- CaPdTe (P-6m2): DFT-r2SCAN atomic volume 24.5 Å3/atom
- KTlS (P3m1): PBEsol+D3 atomic volume 30.7 Å3/atom
- Sc3InS (Pm-3m): DFT-PBEsol (remark: without LO-TO splitting) highest optical phonon frequency at Γ 528 cm^-1
- Li2CdI4 (C2/m): PET-OMat-S (machine-learned potential) minimum optical phonon frequency ω_min at the Γ point (imaginary modes negative) 27.73 cm^-1
- AgHg2GaTe4 (I-42m), (001) biaxial strain, ε = -2.4%: BEEF-vdW (remark: without LO-TO splitting) highest optical phonon frequency at Γ 179 cm^-1
- Ag4Al (Immm): PET-OMAD-S (machine-learned potential) atomic volume 16.3 Å3/atom
- CuAu-I Ga0.5Al0.5As, under biaxial strain of -2.25% in the (100) plane, other dimensions fixed: DFT-r2SCAN theoretical direct band gap 1.498 eV
- Ga2Al2N3P (P3m1), +1.6% uniaxial strain along [1-100]: DFT-HSE06 DOS near EF (about ±0.2 eV) 0.027 states/eV per atom
- ordered Al1.5Ga0.5NAs (Amm2): DFT-HSE06 DOS near EF (about ±0.4 eV) 0.115 states/eV per atom
- ZrS3 (P21/m), +2% uniaxial strain along [100]: HSE06+D3 (remark: without LO-TO splitting) highest optical phonon frequency at Γ 560 cm^-1; vs experiment: unstrained ZrS3 (P21/m): highest zone-centre phonon 530 cm⁻¹ (298 K, Ag mode, Raman)
- Al2SnSe (I-42d), (110) biaxial strain, ε = +3%: M08-SO theoretical direct band gap 3.047 eV
- antiperovskite Ti3AlC, (001) biaxial strain, ε = +1.2%: mBEEF atomic volume 14.6 Å3/atom
- TiPtHg (P4/nmm): HISS (remark: without LO-TO splitting) highest optical phonon frequency at Γ 272 cm^-1
- In2Al5P3As4 (R3m): DFT-r2SCAN atomic volume 23.3 Å3/atom
- Y3Sc3RhSi2 (P-62m): DFT (LDA) (remark: doubtful: it includes the strain energy of another functional's geometry) ΔEf -0.70 eV atom⁻¹
- Sb2S2Se (R-3m), (0001) biaxial strain, ε = -1.5%: PET-MAD-S 1.6+D3(BJ) (machine-learned potential) energy difference ΔE with respect to the unstrained lattice 2.696 meV/atom, mean in-plane stress (negative in compression) -1.168 GPa
- FrMnBr3 (P63/mmc): DFT-HSE06 (remark: not the ground state) theoretical density 4.841 g cm⁻³, average nearest-neighbour interatomic distance 2.949 Å, unit-cell edge length a 7.869 Å, lattice constant c 6.622 Å, mean bond length at the Br site for 2-fold coordination 2.702 Å
- AlIn3NP3 (Cm), +2.4% shear strain between [100] and [010]: DFT-r2SCAN average nearest-neighbour interatomic distance 2.256 Å, d_min(P–first shell) 2.372 Å, d_max from P to its first coordination shell 2.574 Å
- SrNi2Al3 (P6/mmm): SevenNet-l3i5 (machine-learned potential) C44 53.39 GPa, isotropic Poisson ratio (VRH) 0.323, polycrystalline P-wave velocity 5.311 km s⁻¹, polycrystalline shear wave velocity 2.714 km s⁻¹, θD from elastic constants 349.5 K
- AgTl4AlSe8 (P-42m), same cell size and shape as AgIn4AlSe8: DFT-HSE06 theoretical direct band gap 0.726 eV
- As2Te2Se (P2_1/m): PET-OMat-S (machine-learned potential) GH 11.44 GPa, VRH Young's modulus 27.39 GPa, isotropic Poisson ratio (VRH) 0.197, polycrystalline P-wave velocity 2.426 km s⁻¹, polycrystalline shear wave velocity 1.490 km s⁻¹, θD from elastic constants 155.5 K
- rutile vanadium dioxide: DFT-r2SCAN atomic volume 9.7 Å3/atom; vs experiment: volume 9.77 Å³/atom (diffraction)
- α-tantalum, (111) biaxial strain, ε = -1.5%: DFT-HSE06 DOS near EF (about ±0.2 eV) 1.079 states/eV per atom, avg. Fermi velocity vF 7.055 10⁵ m/s, energy difference ΔE with respect to the unstrained lattice 7.737 meV/atom, mean in-plane stress (negative in compression) -4.938 GPa
- Zr5Ga (P4/mmm): HISS theoretical bandgap energy 0.00 eV